First-principles data

BeMoN2 (beryllium molybdenum nitride) (R3m) | hybrid DFT (HSE06) | calculated direct band gap 1.91 eV
K2Cu2HfTe4 (potassium copper hafnium telluride) (C2/m) | DFT (r2SCAN) | modulus of rigidity (G) 19 GPa | E-modulus 47 GPa
CsLa2S2Sb (P-3m1), (01-13)-oriented surface | r2SCAN+rVV10 | surface energy per unit area 0.52 J m-2
barium pyrovanadate (P-1) | hybrid DFT (HSE06) | calculated direct band gap 5.28 eV | mass density 4.42 g/cm^3 | formation energy ΔE_cp relative to the most competing phases -21 meV/atom; vs observed: band gap = 3.09 eV (powder, UV-visible absorption edge)
NiCuSb2 (nickel copper antimonide) (Pnnm) | DFT (r2SCAN) | mass density 8.36 g/cm^3 | formation energy ΔE_cp relative to the most competing phases 47 meV/atom | E_coh per atom 3.51 eV per atom | density of states at the Fermi energy 0.48 per eV per atom
NiCo4Te10 (nickel cobalt telluride) (Pnnm) | DFT (r2SCAN) | largest atomic magnetic moment 1.33 μ_B | saturation magnetization 0.21 T | spin polarization ratio at the Fermi energy (absolute value) 90 % | min(E_non-FM) − E_FM 12 meV per magnetic atom
LuWN3 (lutetium tungsten nitride) (Pbcn) | DFT (r2SCAN) | ΔE_f -1.18 eV per atom
Ag2BF6 (Pmc21) | DFT (r2SCAN) | ΔE_f -2.08 eV per atom
Ta-W compound TaW2 (P-3m1) | DFT (r2SCAN) | ΔE_f -0.09 eV per atom
NaSnN (P4/nmm) | DFT (r2SCAN) | atomic volume 19.7 Å3/atom; vs observed: NaSnN (P63mc): volume = 17.44 Å³/atom (220 K, diffraction)
AlMgSbTe (Pmn21) | r2SCAN+rVV10 | atomic volume 31.2 Å3/atom
Cu3TaTe4 (P-43m), interstitial H | r2SCAN, against HSE06's band edges | E_C − E_D 1.24 eV | acceptor charge transition level referenced to the VBM 0.98 eV | depth of the deepest CTL from the closest band edge 0.80 eV | defect formation energy of interstitial hydrogen in the +1 charge state for E_F at the top of the valence band 1.28 eV
KZr5Se6 (potassium zirconium selenide) (P-6m2) | DFT (r2SCAN) | ΔE_f -1.53 eV per atom
AgCuMgSiTe4 (I-4), interstitial H | the study of a defect (r2SCAN, against HSE06's band edges) | E_f(defect) at E_F = (E_V + E_C)/2 for the most favorable chemical potentials 1.64 eV
LiMg7(IO4)(SO4)7 (P1) | r2SCAN0 | atomic volume 11.1 Å3/atom
Al8OsW11O48 (aluminum osmium tungsten oxide) (P1) | r2SCAN0 | ΔE_f -2.45 eV per atom
Ca4S3Se2Sn (Cmcm) | DFT (r2SCAN) | net spin moment 0.00 Bohr magnetons per atom
SrCa2Ru2Al2B (P4/mmm) | DFT (r2SCAN) | mass density 3.78 g/cm^3 | E_coh per atom 4.40 eV per atom | density of states at the Fermi energy 0.618 per eV per atom
CdGe2Hg2MgP8Si2 (P-4), carriers: holes | PBEsol, with HSE06's band energies | valence-band DOS mass m*_DOS based on HSE06 band energies 0.40 m₀
O12Sc2Sr3Te2 (R-3) | DFT (r2SCAN) | net spin moment 0.00 Bohr magnetons per atom
As4Be2GeSi (Pc) | r2SCAN+rVV10 | atomic volume 19.2 Å3/atom
Nb3B4 (niobium boride) (Immm), (110)-oriented surface | DFT (r2SCAN) | surface energy per unit area 2.92 J m-2
MnAuS2 (manganese gold sulfide) (P63/mmc), (10-10)-oriented surface | DFT (r2SCAN) | surface energy per unit area 0.34 J m-2
NaAg3Ta4O12 (sodium silver tantalum oxide) (R3c), (10-10)-oriented surface | DFT (r2SCAN) | surface energy per unit area 1.08 J m-2